Calculated properties

| Compound | Symmetry | Case | Functional | Remark | Result | observed |
|---|---|---|---|---|---|---|
| Cs2F6NaW | Fm-3m, No. 225 | - | DFT (r2SCAN) | doubtful: the average over energy may be far from the value at the Fermi level itself, and can even change the other way | D(E) averaged from about 0.4 eV below to about 0.4 eV above EF 0.838 states/eV per atom | - |
| In5AlAs6 | P-1 | neutral As-on-Al antisite, 48-atom cell | hybrid DFT (HSE06) | - | D(E) averaged from about 0.4 eV below to about 0.4 eV above EF 0.417 states/eV per atom | - |
| Fe3Ni7Pt2 | P-4m2, No. 115 | Co(Fe) center (next to 8 Ni and 4 Pt), 16.7% Co doping | OFR2 | - | D(E) averaged from about 0.4 eV below to about 0.4 eV above EF 0.907 states/eV per atom; spin polarization near the Fermi level -61.81 %; total spin moment per cell 28.28 μB; largest local spin magnetic moment μ_spin 3.083 μB | - |
| RhCr3S6 | R-3 | - | DFT (r2SCAN) | - | D(E) averaged from about 0.4 eV below to about 0.4 eV above EF 0.162 states/eV per atom; spin polarization near the Fermi level 33.25 %; largest local spin magnetic moment μ_spin 2.821 μB | - |
| AuCuSi | F-43m, No. 216 | - | vdW-DF2 | doubtful | D(E) averaged from about 0.4 eV below to about 0.4 eV above EF 0.384 states/eV per atom | - |
| SnTi3 | Pm-3m, No. 221 | Lu(Sn) center, 1 of 8 replaced | r2SCAN+SOC | - | D(E) averaged from about 0.4 eV below to about 0.4 eV above EF 1.310 states/eV per atom | - |
| Hf5N6Y | C2/m, No. 12 | - | rMS-RPBEl | - | D(E) averaged from about 0.4 eV below to about 0.4 eV above EF 0.298 states/eV per atom | - |
| AgAl6Ca | P4/mmm, No. 123 | Ge(Al) center (4-fold site), 1 of 24 replaced | DFT (PBEsol) | - | D(E) averaged from about 0.4 eV below to about 0.4 eV above EF 0.278 states/eV per atom | - |
| AsCo2Sc5 | Fmmm, No. 69 | - | WC | - | D(E) averaged from about 0.4 eV below to about 0.4 eV above EF 1.044 states/eV per atom | - |
| BFe2 | I4/mcm, No. 140 | - | r2SCAN-L | - | D(E) averaged from about 0.4 eV below to about 0.4 eV above EF 0.659 states/eV per atom; spin polarization near the Fermi level -19.62 %; largest local spin magnetic moment μ_spin 2.017 μB | ordered moment = 1.9 μB (tetragonal CuAl2-type, for Fe) |
| BaBi4Cl2O6 | I4/mmm, No. 139 | I(Cl) center, 1 of 4 replaced | DFT (r2SCAN) | - | D(E) averaged from about 0.4 eV below to about 0.4 eV above EF 0.129 states/eV per atom | - |
| Zr4FeCo | I422 | neutral Co-on-Fe antisite, 24-atom cell | BEEF-vdW | - | D(E) averaged from about 0.4 eV below to about 0.4 eV above EF 1.093 states/eV per atom | - |
| NiPtScSn | F-43m, No. 216 | Mn(Sc) center, 1 of 8 replaced | DFT (PBEsol) | - | D(E) averaged from about 0.4 eV below to about 0.4 eV above EF 0.584 states/eV per atom; spin polarization near the Fermi level 2.06 %; total spin moment per cell 3.681 μB; largest local spin magnetic moment μ_spin 3.182 μB | - |
| Hf2IrRhCo2Ga2 | P-4m2 | - | OFR2 | - | D(E) averaged from about 0.4 eV below to about 0.4 eV above EF 0.319 states/eV per atom; spin polarization near the Fermi level 72.76 %; largest local spin magnetic moment μ_spin 1.042 μB | - |
| C6Hf7N2Ti | Cm, No. 8 | P(N) center (site 2 of 2), 1 of 4 replaced | OFR2 | - | D(E) averaged from about 0.4 eV below to about 0.4 eV above EF 0.152 states/eV per atom | - |
| CsCl-type InPd | - | Ca(In) center, 1 of 16 replaced | DFT (PBEsol) | - | D(E) averaged from about 0.4 eV below to about 0.4 eV above EF 0.357 states/eV per atom | - |